First-principles data

| formula | symmetry | functional | result | measured |
|---|---|---|---|---|
| Sc4AuIn3 | P4/mmm | r²SCAN | free-carrier plasma frequency 3.78 eV; Fermi velocity v_F (rms) 4.44 ×10⁵ m/s; interconnect figure of merit ρλ 17.2 ×10⁻¹⁶ Ω m²; minimum plasma frequency 3.57 eV; ħω_p (max) 4.18 eV; figure of merit ρλ along the optimal transport axis 14.2 ×10⁻¹⁶ Ω m² | - |
| CaFeLa₂Y | P4/mmm, No. 123 | r²SCAN | free-carrier plasma frequency 2.05 eV; Fermi velocity v_F (rms) 2.49 ×10⁵ m/s; interconnect figure of merit ρλ 31.8 ×10⁻¹⁶ Ω m²; minimum plasma frequency 1.74 eV; ħω_p (max) 2.56 eV; figure of merit ρλ along the optimal transport axis 21.2 ×10⁻¹⁶ Ω m² | - |
| Co₂NiPd₆ | Fmmm, No. 69 | r²SCAN | free-carrier plasma frequency 5.94 eV; Fermi velocity v_F (rms) 4.77 ×10⁵ m/s; interconnect figure of merit ρλ 8.93 ×10⁻¹⁶ Ω m²; minimum plasma frequency 5.38 eV; ħω_p (max) 6.23 eV; figure of merit ρλ along the optimal transport axis 7.61 ×10⁻¹⁶ Ω m² | - |
| Co₂LaZn₉ | I4₁/amd, No. 141 | r²SCAN | free-carrier plasma frequency 2.36 eV; Fermi velocity v_F (rms) 2.70 ×10⁵ m/s; interconnect figure of merit ρλ 26.3 ×10⁻¹⁶ Ω m²; minimum plasma frequency 1.71 eV; ħω_p (max) 2.63 eV; figure of merit ρλ along the optimal transport axis 21.7 ×10⁻¹⁶ Ω m² | - |
| CoPtY₂ | Amm2, No. 38 | r²SCAN | free-carrier plasma frequency 2.68 eV; Fermi velocity v_F (rms) 2.64 ×10⁵ m/s; interconnect figure of merit ρλ 21.5 ×10⁻¹⁶ Ω m²; minimum plasma frequency 1.86 eV; ħω_p (max) 3.47 eV; figure of merit ρλ along the optimal transport axis 15.1 ×10⁻¹⁶ Ω m² | - |
| Sr4PtAg | C2/c | r²SCAN | free-carrier plasma frequency 2.45 eV; Fermi velocity v_F (rms) 3.84 ×10⁵ m/s; interconnect figure of merit ρλ 33.7 ×10⁻¹⁶ Ω m²; minimum plasma frequency 1.94 eV; ħω_p (max) 2.75 eV; figure of merit ρλ along the optimal transport axis 27.2 ×10⁻¹⁶ Ω m² | - |
| Co₈YZr₃ | R3m, No. 160 | r²SCAN | free-carrier plasma frequency 2.66 eV; Fermi velocity v_F (rms) 2.65 ×10⁵ m/s; interconnect figure of merit ρλ 21.0 ×10⁻¹⁶ Ω m²; minimum plasma frequency 2.50 eV; ħω_p (max) 2.74 eV; figure of merit ρλ along the optimal transport axis 20.0 ×10⁻¹⁶ Ω m² | - |
| H₃NiYb | Pm-3m, No. 221 | r²SCAN | free-carrier plasma frequency 3.74 eV; Fermi velocity v_F (rms) 3.52 ×10⁵ m/s; interconnect figure of merit ρλ 13.2 ×10⁻¹⁶ Ω m² | - |
| RbCoNbS3 | P21/m | r²SCAN | free-carrier plasma frequency 0.36 eV; Fermi velocity v_F (rms) 1.27 ×10⁵ m/s; interconnect figure of merit ρλ 562 ×10⁻¹⁶ Ω m²; minimum plasma frequency 0.09 eV; ħω_p (max) 0.59 eV; figure of merit ρλ along the optimal transport axis 232 ×10⁻¹⁶ Ω m² | - |
| Al₂AsY₅ | I4/mcm, No. 140 | r²SCAN | free-carrier plasma frequency 1.73 eV; Fermi velocity v_F (rms) 1.95 ×10⁵ m/s; interconnect figure of merit ρλ 35.6 ×10⁻¹⁶ Ω m²; minimum plasma frequency 1.65 eV; ħω_p (max) 1.87 eV; figure of merit ρλ along the optimal transport axis 30.3 ×10⁻¹⁶ Ω m² | - |
| Al₂Ti₂V | Amm2, No. 38 | r²SCAN | free-carrier plasma frequency 2.91 eV; Fermi velocity v_F (rms) 3.11 ×10⁵ m/s; interconnect figure of merit ρλ 18.9 ×10⁻¹⁶ Ω m²; minimum plasma frequency 1.99 eV; ħω_p (max) 3.52 eV; figure of merit ρλ along the optimal transport axis 12.9 ×10⁻¹⁶ Ω m² | - |
| Ga₂Mg₃Pd₂ | R-3m, No. 166 | r²SCAN | free-carrier plasma frequency 6.27 eV; Fermi velocity v_F (rms) 10.4 ×10⁵ m/s; interconnect figure of merit ρλ 13.5 ×10⁻¹⁶ Ω m²; minimum plasma frequency 2.65 eV; ħω_p (max) 7.45 eV; figure of merit ρλ along the optimal transport axis 9.70 ×10⁻¹⁶ Ω m² | - |
| Sc5PtCu4 | P4/mmm | r²SCAN | free-carrier plasma frequency 4.99 eV; Fermi velocity v_F (rms) 5.18 ×10⁵ m/s; interconnect figure of merit ρλ 10.6 ×10⁻¹⁶ Ω m²; minimum plasma frequency 3.92 eV; ħω_p (max) 5.44 eV; figure of merit ρλ along the optimal transport axis 9.10 ×10⁻¹⁶ Ω m² | - |
| TiVW2 | F-43m | r²SCAN | free-carrier plasma frequency 4.51 eV; Fermi velocity v_F (rms) 4.02 ×10⁵ m/s; interconnect figure of merit ρλ 10.4 ×10⁻¹⁶ Ω m² | - |
| Nb₃Ta₂W | Cmmm, No. 65 | r²SCAN | free-carrier plasma frequency 7.11 eV; Fermi velocity v_F (rms) 5.51 ×10⁵ m/s; interconnect figure of merit ρλ 5.76 ×10⁻¹⁶ Ω m²; minimum plasma frequency 6.69 eV; ħω_p (max) 7.82 eV; figure of merit ρλ along the optimal transport axis 4.81 ×10⁻¹⁶ Ω m² | - |
| NiIr3 | Pmmm | r²SCAN | free-carrier plasma frequency 5.63 eV; Fermi velocity v_F (rms) 4.30 ×10⁵ m/s; interconnect figure of merit ρλ 7.59 ×10⁻¹⁶ Ω m²; minimum plasma frequency 4.75 eV; ħω_p (max) 6.03 eV; figure of merit ρλ along the optimal transport axis 6.72 ×10⁻¹⁶ Ω m² | - |
| Ga₃La₂Pt₄Zr | P-4m2, No. 115 | r²SCAN | free-carrier plasma frequency 3.49 eV; Fermi velocity v_F (rms) 3.76 ×10⁵ m/s; interconnect figure of merit ρλ 16.2 ×10⁻¹⁶ Ω m²; minimum plasma frequency 1.48 eV; ħω_p (max) 4.14 eV; figure of merit ρλ along the optimal transport axis 11.4 ×10⁻¹⁶ Ω m² | - |
| AsIrTe₄ | P2/m, No. 10 | r²SCAN+rVV10 | free-carrier plasma frequency 4.47 eV; Fermi velocity v_F (rms) 6.53 ×10⁵ m/s; interconnect figure of merit ρλ 18.5 ×10⁻¹⁶ Ω m²; minimum plasma frequency 4.15 eV; ħω_p (max) 4.78 eV; figure of merit ρλ along the optimal transport axis 16.6 ×10⁻¹⁶ Ω m² | - |
| InIrSc | P-62m, No. 189 | r²SCAN | free-carrier plasma frequency 3.48 eV; Fermi velocity v_F (rms) 3.79 ×10⁵ m/s; interconnect figure of merit ρλ 17.7 ×10⁻¹⁶ Ω m²; minimum plasma frequency 3.27 eV; ħω_p (max) 3.88 eV; figure of merit ρλ along the optimal transport axis 14.7 ×10⁻¹⁶ Ω m² | - |
| Ti | Ibam, No. 72 | r²SCAN | free-carrier plasma frequency 2.11 eV; Fermi velocity v_F (rms) 1.69 ×10⁵ m/s; interconnect figure of merit ρλ 20.2 ×10⁻¹⁶ Ω m²; minimum plasma frequency 1.58 eV; ħω_p (max) 2.43 eV; figure of merit ρλ along the optimal transport axis 16.5 ×10⁻¹⁶ Ω m² | Ti (P63/mmc): plasma energy = 2.52 eV (Drude fit by eye to infrared optical constants) |
| Ga₄Pt₆Sr | P-6m2, No. 187 | r²SCAN | free-carrier plasma frequency 3.75 eV; Fermi velocity v_F (rms) 5.09 ×10⁵ m/s; interconnect figure of merit ρλ 19.8 ×10⁻¹⁶ Ω m²; minimum plasma frequency 3.23 eV; ħω_p (max) 3.98 eV; figure of merit ρλ along the optimal transport axis 17.8 ×10⁻¹⁶ Ω m² | - |
| Hf₂ScSn | Cmcm, No. 63 | r²SCAN | free-carrier plasma frequency 1.98 eV; Fermi velocity v_F (rms) 2.54 ×10⁵ m/s; interconnect figure of merit ρλ 37.9 ×10⁻¹⁶ Ω m²; minimum plasma frequency 0.97 eV; ħω_p (max) 2.65 eV; figure of merit ρλ along the optimal transport axis 22.6 ×10⁻¹⁶ Ω m² | - |
| AgMnS₄Zn₂ | I-42m, No. 121 | r²SCAN | free-carrier plasma frequency 2.09 eV; Fermi velocity v_F (rms) 3.09 ×10⁵ m/s; interconnect figure of merit ρλ 37.5 ×10⁻¹⁶ Ω m²; minimum plasma frequency 1.66 eV; ħω_p (max) 2.28 eV; figure of merit ρλ along the optimal transport axis 31.6 ×10⁻¹⁶ Ω m² | - |
| La3RuAl3Ge2 | P-62m | r²SCAN | free-carrier plasma frequency 2.47 eV; Fermi velocity v_F (rms) 3.35 ×10⁵ m/s; interconnect figure of merit ρλ 28.7 ×10⁻¹⁶ Ω m²; minimum plasma frequency 2.28 eV; ħω_p (max) 2.81 eV; figure of merit ρλ along the optimal transport axis 20.1 ×10⁻¹⁶ Ω m² | - |
| Ru₂ScSi₂ | Pbcm, No. 57 | r²SCAN | free-carrier plasma frequency 0.69 eV; Fermi velocity v_F (rms) 1.79 ×10⁵ m/s; interconnect figure of merit ρλ 225 ×10⁻¹⁶ Ω m²; minimum plasma frequency 0.59 eV; ħω_p (max) 0.81 eV; figure of merit ρλ along the optimal transport axis 208 ×10⁻¹⁶ Ω m² | - |
| AgSn₃Y₂ | Fmmm, No. 69 | r²SCAN | free-carrier plasma frequency 3.39 eV; Fermi velocity v_F (rms) 5.65 ×10⁵ m/s; interconnect figure of merit ρλ 25.7 ×10⁻¹⁶ Ω m²; minimum plasma frequency 3.01 eV; ħω_p (max) 3.95 eV; figure of merit ρλ along the optimal transport axis 19.5 ×10⁻¹⁶ Ω m² | - |
| LaYSn6 | P4/mmm | r²SCAN | free-carrier plasma frequency 6.72 eV; Fermi velocity v_F (rms) 9.16 ×10⁵ m/s; interconnect figure of merit ρλ 11.0 ×10⁻¹⁶ Ω m²; minimum plasma frequency 6.62 eV; ħω_p (max) 6.91 eV; figure of merit ρλ along the optimal transport axis 10.4 ×10⁻¹⁶ Ω m² | - |
| MgNiP | Pnma | r²SCAN | free-carrier plasma frequency 3.89 eV; Fermi velocity v_F (rms) 4.28 ×10⁵ m/s; interconnect figure of merit ρλ 14.6 ×10⁻¹⁶ Ω m²; minimum plasma frequency 2.39 eV; ħω_p (max) 5.33 eV; figure of merit ρλ along the optimal transport axis 7.58 ×10⁻¹⁶ Ω m² | - |
| Ba4AuSe3 | Pm-3m | r²SCAN+rVV10 | free-carrier plasma frequency 1.86 eV; Fermi velocity v_F (rms) 3.95 ×10⁵ m/s; interconnect figure of merit ρλ 57.4 ×10⁻¹⁶ Ω m²; degree of spin polarization of the current 100 % | - |
| rhombohedral Fe₁₇Gd₂ | R-3m, No. 166 | r²SCAN | free-carrier plasma frequency 3.21 eV; Fermi velocity v_F (rms) 3.31 ×10⁵ m/s; interconnect figure of merit ρλ 22.9 ×10⁻¹⁶ Ω m²; minimum plasma frequency 3.18 eV; ħω_p (max) 3.26 eV; figure of merit ρλ along the optimal transport axis 20.3 ×10⁻¹⁶ Ω m² | - |
| Cu₄MgY₃ | R-3m, No. 166 | r²SCAN | free-carrier plasma frequency 4.09 eV; Fermi velocity v_F (rms) 4.53 ×10⁵ m/s; interconnect figure of merit ρλ 14.5 ×10⁻¹⁶ Ω m²; minimum plasma frequency 4.03 eV; ħω_p (max) 4.21 eV; figure of merit ρλ along the optimal transport axis 14.2 ×10⁻¹⁶ Ω m² | - |
| PdSbSn | F-43m, No. 216 | r²SCAN | free-carrier plasma frequency 6.54 eV; Fermi velocity v_F (rms) 8.29 ×10⁵ m/s; interconnect figure of merit ρλ 10.1 ×10⁻¹⁶ Ω m² | - |